Simulation summary

HSE run on monoclinic ScPb (space group P2₁/m) finished: average volume per atom = 25.1 Å3/atom
r²SCAN run on Na2AuH5 (space group I4mm) finished: average volume per atom = 12.4 Å3/atom
LDA run on rhombohedral Cd₂Sc₃InO₈ (space group R-3m) finished: average volume per atom = 12.8 Å3/atom
r²SCAN run on beta-Si₃N₄, +1.5% (0001) biaxial strain, out-of-plane dimension fixed finished: calculated lowest direct band-gap energy E_dir = 5.199 eV; vs observed: unstrained Si3N4 (cubic spinel, Fd-3m): band gap = 4.8 eV (powder, soft X-ray absorption and emission spectroscopy)
GGA-PBEsol run on MgFeNi2C (space group P4/mmm), -1.5% uniaxial strain along [100], other dimensions held finished: N(E) within ~0.2 eV of EF = 0.484 states/eV per atom, maximum site-projected spin moment = 0.297 μ_B, total energy per atom referenced to zero strain = 2.891 meV/atom, σ (uniaxial, tension positive) = -6.058 GPa
PET-OMAD-S (machine-learned potential) run on tetragonal ZnTiN₂ (space group I-42d) finished: average volume per atom = 11.8 Å3/atom
PBEsol+D3(BJ) run on tetragonal Cu₄Sb (space group I4/m) finished: N(E) within ~0.2 eV of EF = 0.292 states/eV per atom
GGA-PBEsol run on monoclinic TiRu₂Al₃ (space group Pm) finished: polycrystalline longitudinal sound velocity = 6.255 km/s, polycrystalline transverse sound velocity = 3.394 km/s, θD from the mean sound velocity = 462.1 K